{"compound": "paraguanajuatite (Bi2Se3)", "experimental value": "highest zone-centre phonon = 178.2 cm⁻¹ (rhombohedral tetradymite, single crystal, 10 K, Raman scattering)", "method": "rVV10", "remark": "without LO-TO splitting", "top zone-centre optical mode [cm^-1]": 169}
{"compound": "SrCaPt2Cd", "space_group": "Imm2", "method": "r2SCAN meta-GGA", "remark": "without LO-TO splitting", "top zone-centre optical mode [cm^-1]": 179}
{"compound": "Cd4HgTe5", "space_group": "R3m", "system": "+1.5% shear strain between [11-20] and [0001]", "method": "DFT (PBEsol)", "remark": "without LO-TO splitting", "top zone-centre optical mode [cm^-1]": 157}
{"compound": "orthorhombic Al3ScN4", "space_group": "Amm2, orthorhombic", "system": "at 20 GPa", "method": "r2SCAN meta-GGA", "remark": "without LO-TO splitting", "top zone-centre optical mode [cm^-1]": 813}